Calculated properties

Al₂TaNbO₈ (Immm) | r2SCAN meta-GGA | lattice constant a 5.974 Å | lattice parameter b 6.380 Å | unit cell dimension c 6.497 Å | crystallographic density Dx 6.113 g cm⁻³ | avg. NN distance rNN 1.939 Å
Hf₂Zr₂CN₃ (P3m1) | r2SCAN+SOC | D(E) averaged from about 0.2 eV below to about 0.2 eV above EF 0.245 states/eV per atom
SrGa₂B₂N (I4/mmm), at 5 GPa | r2SCAN meta-GGA | lattice constant a 3.753 Å | unit cell dimension c 10.98 Å | crystallographic density Dx 5.638 g cm⁻³ | avg. NN distance rNN 1.916 Å | average Ga-site bond length (4 nearest neighbors) 2.302 Å
ordered Sc₀.₇₅Ga₀.₂₅N (I4/mmm), on the lattice of Sc3InN4 | DFT (PBEsol) | theoretical minimum vertical band gap 0.545 eV
OsIr₃ (Cmmm) | PET-MAD-S 1.6 (machine-learned potential) | atomic volume 14.2 Å³ per atom
Ru₂CoAl₃ (P4/mmm) | MS2 | theoretical band gap Eg 0.00 eV
MnGa₄ (Im3̄m), at 8 GPa | DFT (PBEsol) | D(E) averaged from about 0.4 eV below to about 0.4 eV above EF 0.421 states/eV per atom | highest Γ-point phonon frequency of the simulation cell 392.1 cm-1 | maximum local spin moment 0.856 μ_B; vs lab value: MnGa4 (cubic PtHg4 type, Im-3m) at ambient pressure: ordered moment = 0.8 μB (for Mn, 1.5 K, neutron powder diffraction)
L12 Pd₃Sn (Pm3̄m), +1.2% biaxial strain in the (001) plane | r2SCAN meta-GGA (remark: without LO-TO splitting) | highest optical phonon frequency at Γ 197 cm-1
In₄NAs₃ (R3m), -1.6% biaxial strain in the (0001) plane | r2SCAN meta-GGA (remark: without LO-TO splitting) | highest optical phonon frequency at Γ 499 cm-1
Pt₂CuAl (I4/mmm) | DFT (PBEsol) | compression modulus 221 GPa
CsRb₂Bi (Fm3̄m) | PET-OMat-S (machine-learned potential) (remark: without LO-TO splitting) | highest optical phonon frequency at Γ 67 cm-1
Nb3Ru6Mn2Fe (Immm) | HSE06 hybrid DFT | DOS spin polarization near EF 47.96 % | maximum local spin moment 4.224 μ_B | mixing energy relative to NbRu₂Fe and NbRu₂Mn in the Fm3̄m structure -9.462 meV/atom
anti-ReO3 Cu₃N, +2.25% biaxial strain in the (001) plane, other dimensions held | PBEsol+U | lowest ω_opt(Γ) (< 0 if imaginary) 91.28 cm-1
CaF₂ (Pnma) | WC | E_f -4.21 eV atom⁻¹; vs lab value: CaF2 (Fm-3m): formation enthalpy = -1220 kJ/mol (298 K)
Rb₃SeO₄H (P4̄3m), on the lattice of Cs3SeO4H | DFT (PBEsol) | lowest ω_opt(Γ) (< 0 if imaginary) 42.14 cm-1 | average high-frequency dielectric constant 2.446 | static refractive index n(0) averaged over directions 1.564 | linear birefringence (e-ray index minus o-ray index) 0.000
GaAl₂As₃ (Imm2), at 4 GPa | SCAN | theoretical minimum vertical band gap 1.986 eV